First-principles data

Pt2Mo-type Ni2V (Immm, no. 71), biaxial ε_∥ = -1%, (100) plane | r2SCAN meta-GGA (remark: doubtful: the average over energy may be far from the value at the Fermi level itself, and can even change the other way) | electronic density of states near the Fermi level (within about 0.2 eV): 0.847 states/eV per atom
HfZr2O6 (I4/mmm) | DFT (PBE) | electron effective mass m*: 0.88 m₀
tetragonal PtCoAl4 intermetallic (P4/mmm, no. 123) | MACE-MPA-0 (machine-learned potential) | lowest optical-branch frequency at the BZ center (negative for an imaginary mode): 105.5 cm^-1
tetragonal Ag3Cu3N2 (silver copper nitride) (P-4m2, no. 115), +1.5% uniaxial deformation along [110] | DFT-LDA | theoretical bandgap energy: 0.47 eV
monoclinic FePt3Ni2 intermetallic (P2/m, no. 10) | PET-OMat-S (machine-learned potential) | average volume per atom: 13.2 Å3/atom
wurtzite beryllium oxide (P63mc, no. 186), strained +2.25% in shear between [0001] and [11-20] | DFT (PBEsol) (remark: without LO-TO splitting) | highest optical phonon frequency at Γ: 872 cm^-1; vs experimental value: unstrained BeO (bromellite, P63mc): highest zone-centre phonon = 1097 cm⁻¹ (Raman)
PtTe2, sheet, +1% biaxial strain in its plane | HSE06@PBE | IP: 5.04 eV
orthorhombic Nb3WO8 (niobium tungsten oxide) (Cmmm, no. 65), 6 GPa | optB88-vdW | electronic density of states near the Fermi level (within about 0.4 eV): 0.443 states/eV per atom
orthorhombic BaN8Si6 (Imm2, no. 44) | r2SCAN meta-GGA | theoretical smallest valence-to-conduction band gap at the same k-point: 4.177 eV
WMoO6 (tungsten molybdenum oxide), 2D slab | SevenNet-0 (machine-learned potential) (remark: without LO-TO splitting) | highest optical phonon frequency at Γ: 1007 cm^-1
Mo2Nb2Se3Te5, 2D slab | PBE+D3(BJ) | electronic density of states near the Fermi level (within about 0.2 eV): 0.440 states/eV per atom
CdCl2-type CoCl2 (R-3m) | LDA (VWN) | theoretical bandgap energy: 0.00 eV; vs experimental value: optical gap = 3.35 eV (single crystal, charge-transfer absorption edge)
orthorhombic In2S2Se2Zn (Cmm2, no. 35) | SevenNet-0+D3(BJ) (machine-learned potential) | E_f: -0.65 eV atom⁻¹
As2S3 (arsenic trisulfide), 2D slab | DFT (PBEsol) | E_vac − E_CBM: 3.80 eV
In2GaAl3N6 (P3m1) | DFT (PBEsol) | reciprocal of the direction-averaged inverse hole effective mass: 0.639 m₀
P-copper tungsten sulfide, +3% (001) biaxial strain, out-of-plane dimension fixed | PBE+D3(BJ) (remark: without LO-TO splitting) | highest optical phonon frequency at Γ: 447 cm^-1
monoclinic BiSSb3Se2Te3 (Cm, no. 8), strained +3.6% in shear between [010] and [100] | MACE-MPA-0+D3(BJ) (machine-learned potential) | E(ε) − E(0): 2.409 meV per atom | shear stress τ: 0.713 GPa
tetragonal HoNd4Mn2Sb (holmium neodymium manganese antimonide) (I4/mcm, no. 140) | DFT (PBE) | average volume per atom: 27.7 Å3/atom
diamond-cubic Si (Fd-3m), at 1.5 GPa | DFT (PBEsol) | average volume per atom: 19.8 Å3/atom; vs experimental value: Si (Fd-3m) at ambient pressure: volume = 20.02 Å³/atom (300 K, diffraction)
tetragonal SrTi2HfO6 (strontium titanium hafnium oxide) (P4/mmm, no. 123) | DFT (PBEsol) | electronic density of states near the Fermi level (within about 0.2 eV): 0.470 states/eV per atom
cubic Mo6IrPt intermetallic (Pm-3, no. 200) | PET-OMat-S (machine-learned potential) | lowest optical-branch frequency at the BZ center (negative for an imaginary mode): 92.98 cm^-1
trigonal Hg4S2SeTe (P3m1, no. 156) | PBE0 (remark: doubtful: the run may have ended in a false, metastable or unconverged electronic or spin state) | theoretical smallest valence-to-conduction band gap at the same k-point: 0.768 eV
B1 scandium nitride | DFT (PBEsol) | average volume per atom: 11.1 Å3/atom; vs experimental value: volume = 11.39 Å³/atom (diffraction)
PbO (lead(II) oxide), 2D slab, uniaxial strain of -1.2% in the sheet plane, transverse to the shortest primitive vector | DFT (PBE) | electron effective mass m*: 0.40 m₀
W2MoGe3Si3 (I4mm), +2% biaxial strain in the (001) plane, other dimensions held | r2SCAN meta-GGA (remark: doubtful: the average over energy may be far from the value at the Fermi level itself, and can even change the other way) | electronic density of states near the Fermi level (within about 0.2 eV): 0.121 states/eV per atom
wurtzite GeSi (P63mc, no. 186) | PET-OMAD-S (machine-learned potential) | lowest optical-branch frequency at the BZ center (negative for an imaginary mode): 68.80 cm^-1
orthorhombic Cu3ZnF8 (copper zinc fluoride) (Cmmm, no. 65) | DFT (PBEsol) | electronic density of states near the Fermi level (within about 0.4 eV): 0.434 states/eV per atom | spin polarization around the Fermi energy: -86.31 % | largest local spin magnetic moment μ_spin: 0.736 μB
monoclinic FeCoB2 (iron cobalt boride) (P21/m, no. 11), biaxial ε_∥ = +1.6%, (001) plane | DFT (PBE) | maximum first-shell B–neighbour separation r_max: 1.840 Å | ε_zz (z normal to the (001) plane): -1.748 %
CdTiO2Se (P4/mmm) | DFT (PBE) (remark: doubtful: it includes the strain energy of another functional's geometry) | E_f: -1.62 eV atom⁻¹
wurtzite aluminum nitride, +2% [0001] uniaxial strain, lateral dimensions fixed | mBJ | theoretical smallest valence-to-conduction band gap at the same k-point: 5.240 eV; vs experimental value: unstrained AlN (P63mc): band gap = 6.23 eV (300 K)
trigonal S2TeZn3 (P3m1, no. 156) | PET-OMAD-S (machine-learned potential) | lowest optical-branch frequency at the BZ center (negative for an imaginary mode): 44.09 cm^-1
MgGeO3 (C2/m), +0.75% uniaxial strain along [100] | PET-MAD-S 1.6 (machine-learned potential) | average volume per atom: 10.9 Å3/atom; vs experimental value: unstrained MgGeO3 (C2/c): volume = 10.88 Å³/atom (293 K, diffraction)